Computed values

At the SCAN level, cesium hexachlororhenate(IV) (space group #225) shows a formation energy of -1.63 eV/atom.
At the DFT-LDA level, CH₇P₇S₄ (space group #7) shows a hole mass (harmonic mean over directions) of 3.202 m_e.
At the DFT (PBEsol) level, Mg₆SnAl (space group #123) (under biaxial strain of +1.5% in the (100) plane, other dimensions fixed) shows a density of states within about 0.2 eV of the Fermi level of 0.430 states/eV per atom, an energy relative to the unstrained cell of 3.345 meV/atom and a mean in-plane stress, positive in tension of 1.533 GPa.
According to WC, CdHg₄S₃Te₂ (space group #44) has a lowest optical phonon at the zone centre (negative if imaginary) of 12.57 cm⁻¹.
According to HSE06+D3(BJ), Ga₅Al₃Se₅S₃ (space group #156) (at 3 gigapascals) has a calculated band gap of 1.42 eV.
At the PET-MAD-S 1.6 (machine-learned potential) level, indium sesquitelluride (space group #44) (remark: doubtful: it includes the strain energy of another functional's geometry) shows a formation energy of -0.46 eV/atom. In experiments on In2Te3 (F-43m), the formation enthalpy is -0.408 eV/atom (298 K).
According to PBE+U, Na2Co2O3F2 (space group C2) has a calculated gap between filled and empty bands at the mesh's k-points, which can be wider than the band gap (0 if under 0.1 eV) of 1.18 eV.
According to MACE-MPA-0 (machine-learned potential), LaAu₂Hg₂ (space group #139) (remark: without LO-TO splitting) has a highest zone-center phonon of 132 cm-1.
At the r2SCAN meta-GGA level, GaAl₄As₅ (space group #119) (-1% uniaxial deformation along [110]) shows a volume of 22.8 Å³/atom.
At the r2SCAN meta-GGA level, HfRh₄Ag₂Si (space group #123) (remark: doubtful) shows an elastic constant C33 of 239.1 GPa.
At the DFT (PBEsol) level, MgCoSn₂O₆ (space group #146) shows a magnetic moment of 0.30 μB/atom.
At the rev-vdW-DF2 level, Mn₃Pt₁₂Cu (space group #123) shows a density of states within about 0.4 eV of the Fermi level of 0.899 states/eV per atom, a spin polarisation near the Fermi level of 18.85 % and a largest spin moment on one atom of 3.717 μB.
According to r2SCAN meta-GGA, Ni₃PtAu₂Cu₉ (space group #8) has a calculated band gap of 0.00 eV.
According to DFT (PBEsol), Mg₂AlTaO₆ (space group #146) has a static dielectric constant of 16.2.
According to r2SCANh, Ag3SnF7 (space group R3m) has a calculated smallest direct gap of 2.184 eV and a median energy of the optical transitions of 10.92 eV.
According to WC, Nb₂WTiO₈ (space group #65) has a density of states within about 0.4 eV of the Fermi level of 0.495 states/eV per atom.
At the HSE06 hybrid DFT level, Sc₂GeO₄ (space group #166) (at 1.5 gigapascals) shows a calculated band gap of 3.12 eV.
At the HSE06 hybrid DFT level, Sc₂Sb₂Se₃Te₃ (space group #44) (remark: doubtful) shows a density of states within about 0.2 eV of the Fermi level of 0.363 states/eV per atom.
At the BEEF-vdW level, Ti3MoCu3 (space group R3m) (remark: doubtful: it includes the strain energy of another functional's geometry) shows a formation energy of 0.12 eV/atom.
According to sX-LDA, C₆H₈N₈S₈ (space group #12) (at 3 gigapascals) has a calculated band gap of 0.00 eV.
According to r2SCAN meta-GGA, Sc₂AlNbO₇ (space group #12) (C2/m site ordering, fraction of unlike pairs = 100%) has a median energy of the optical transitions of 8.512 eV and an energy relative to the Cm order of 8.360 meV/atom.
At the DFT (PBEsol) level, lanthanum yttriate (space group #74) shows a volume of 15.1 Å³/atom.
At the AM05 level, SrAuIn (space group #62) shows a density of states within about 0.4 eV of the Fermi level of 0.505 states/eV per atom.
At the r2SCAN meta-GGA level, Sc₂Ti₃N₄ (space group #164) ((0001) in-plane biaxial strain of -1%) shows a volume of 11.1 Å³/atom.
According to HSE12s, manganese monogermanide (space group #198) (+3% uniaxial deformation along [001]) has a magnetic moment of 1.60 μB/atom. In the lab, unstrained MnGe (cubic B20 (FeSi type), P213) shows a saturation moment per atom of 1 μB (ceramic, high-field magnetisation).
At the r2SCAN meta-GGA level, Ag2ZnBr2I2 (space group P1) shows an electron effective mass of 0.27 m_e.
According to DFT (PBEsol), TiNb₂AlC₂ (space group #194) (strained +2.25% in shear between [11̄00] and [0001]) has a calculated band gap of 0.00 eV.
At the HSEsol level, Zr₂TiCu₃ (space group #123) shows a density of states within about 0.2 eV of the Fermi level of 0.416 states/eV per atom, a spin polarisation near the Fermi level of -5.82 % and a largest spin moment on one atom of 0.939 μB.
According to MACE-MPA-0 (machine-learned potential), HgPb₂SnTe₄ (space group #10) (remark: without LO-TO splitting) has a highest zone-center phonon of 101 cm-1.
At the PET-OMat-S (machine-learned potential) level, Mg₃Cd₂ZnSe₆ (space group #156) shows a volume of 27.4 Å³/atom.
At the PET-OMat-S (machine-learned potential) level, Y5O7 (space group C2/m) (+1.5% uniaxial strain along [010]) shows a volume of 13.9 Å³/atom.
According to HSE06 hybrid DFT, Ir₂Ga₂Sn (space group #164) has a lowest optical phonon at the zone centre (negative if imaginary) of 87.44 cm⁻¹.